| Formula | Symmetry | Functional | Result | experiment |
|---|---|---|---|---|
| γ-P3N5 | #44 | DFT-PBE | volume 9.7 Å³ per atom | volume = 9.25 Å³/atom (diffraction) |
| Na3InBr6 | #163 | r²SCAN+rVV10 | density 3.75 g/cm³; energy above competing phases 11 meV/atom; cohesive energy 2.97 eV/atom | - |
| LiFeS2 | #8 | DFT-r2SCAN | largest atomic moment 3.45 μB; magnetisation 0.00 T; lead of parallel spins over the best other order -418 meV per magnetic atom | - |
| ZnWN2 | #194 | DFT-r2SCAN | net magnetic moment 0.00 μB per atom | - |
| YAuGe | #186 | DFT-PBE | density 9.35 g/cm³; energy above competing phases -82 meV/atom; cohesive energy 4.51 eV/atom; states at Fermi level 0.15 per eV per atom | - |
| rhodochrosite (MnCO3) | #167 | r²SCAN+U | largest atomic moment 4.31 μB; magnetisation 0.00 T; lead of parallel spins over the best other order -11 meV per magnetic atom | ordered moment = 5 μB (calcite, for Mn) |
| Sr3Hg2Tl | #123 | DFT-r2SCAN | volume 32.0 Å³ per atom | - |
| Cs2AuTaS4 | #5 | r²SCAN+rVV10 | formation energy -1.20 eV per atom | - |